Simulation summary

| Formula | Space group | System | experiment | Functional | Volume [Å³ per atom] |
|---|---|---|---|---|---|
| ordered Si0.5Ge0.125Sn0.375 | P-43m | - | - | PET-OMat-S (machine-learned potential) | 26.4 |
| In3Al2AsSb4 | R3m | - | - | DFT-PBEsol | 31.0 |
| InGa2P3 | I-4m2 | under biaxial strain of -2.4% in the (001) plane | - | DFT-r2SCAN | 21.4 |
| Al3P2Sb | I-4m2 | under biaxial strain of -2% in the (001) plane | - | DFT-r2SCAN | 22.7 |
| BaGaInS4 | P4/nbm | - | - | DFT-PBEsol | 25.7 |
| KTl2TaSe4 | I-42m | - | - | WC | 30.2 |
| V2WRu | Fm-3m | at 3 GPa | - | SevenNet-0 (machine-learned potential) | 14.0 |
| Fr2WOCl5 | I4mm | at 2 GPa | - | DFT-PBEsol | 26.6 |
| Mg5PdZn | P4/mmm | - | - | PET-OMat-S (machine-learned potential) | 20.4 |
| Cd3Mg3Se5Te | P3m1 | - | - | DFT-r2SCAN | 28.7 |
| MoIr3 | Pm-3m | - | MoIr3 (P63/mmc): volume 14.29 Å³/atom (diffraction) | BLYP | 15.4 |
| ZnInGaS4 | I-4 | - | - | DFT-PBEsol | 21.8 |
| Mg3CdS4 | P-43m | -0.75% uniaxial strain along [001] | - | DFT (LDA) | 22.8 |
| NaBiTi2O6 | Imm2 | - | - | vdW-DF3-opt1 | 11.4 |
| HfSnTe4 | I-4 | - | - | DFT-r2SCAN | 40.1 |
| Mg6Cu2AuBi3 | Immm | - | - | HISS | 22.4 |
| Mg3Hg3Se4Te2 | P3m1 | - | - | r2SCAN+rVV10 | 29.5 |
| K2MgZrS4 | P2/m | - | - | DFT (LDA) | 21.8 |
| Cs2KAu3Br6 | C2/m | - | - | DFT-PBEsol | 50.8 |
| Ba2SrWO6 | C2/m | - | - | DFT-r2SCAN | 15.8 |
| MgScGe2 | P4/mmm | - | - | r2SCAN+D3(BJ)-ATM | 18.1 |
| ScPt5Si | P4/mmm | - | - | DFT-PBEsol | 15.4 |
| YZrP2 | R-3m | - | - | DFT-HSE06 | 20.1 |
| rhombohedral BaTiO3 | R3m | - | volume 12.84 Å³/atom (diffraction) | DFT (LDA) | 12.4 |
| SrTa2O6 | P4/mmm | - | SrTa2O6 (Pnma): volume 13.12 Å³/atom (diffraction) | mBEEF | 13.7 |
| ZnHgAl | P4/nmm | - | - | DFT-r2SCAN | 18.6 |
| NaErO2 | I41/amd | - | NaErO2 (C2/c): volume 13.45 Å³/atom (diffraction) | DFT-PBEsol | 13.1 |
| MgTiGa2 | P4/mmm | - | - | DFT (LDA) | 15.6 |
| LiNbO3-type MgTiO3 | R3c | -1.5% uniaxial strain along [0001] | unstrained MgTiO3 (R-3): volume 10.25 Å³/atom (diffraction) | PET-OMAD-S (machine-learned potential) | 10.1 |
| zinc-blende GaSb | - | under biaxial strain of +2% in the (001) plane | - | DFT-HSE06 | 29.5 |
| CsGaSe2 | C2/c | at 1 GPa | - | DFT (LDA) | 29.4 |
| LaMnSbO6 | P312 | - | - | DFT-PBEsol | 13.1 |